Calculated properties

Formula, Space group, Case, Method, Result, experiment
monoclinic Nb₃AsP₂, "Cm, monoclinic", "C_As (site 1 of 2), with 25% carbon", PBEsol, lattice constant a 15.08 angstrom; b lattice parameter 3.318 angstrom; lattice constant c 9.984 angstrom; average distance from the impurity site to the 6 nearest atoms 2.385 angstrom; ΔV_atom/V_atom -2.962 %, -
tetragonal Ag₂AlGaS₄, "I4̄, tetragonal", -, r2SCAN, lattice constant a 5.738 angstrom; lattice constant c 10.36 angstrom, -
Sb2S3, Pnma, -, PBE+D3(BJ), lattice constant a 11.16 angstrom; b lattice parameter 3.841 angstrom; lattice constant c 10.92 angstrom; ρ 4.819 g/cm³; average nearest-neighbour interatomic distance 2.544 angstrom; Sb–neighbour distance averaged over the 3 closest atoms 2.593 angstrom, "a = 11.311, b = 3.836, c = 11.229 Å (diffraction, on the paper's own axes), density = 4.57 g/cm³ (stibnite, 298 K)"
tetragonal Mg₆AuAg, "P4/mmm, tetragonal", -, PBEsol, lattice constant a 4.258 angstrom; lattice constant c 8.438 angstrom, -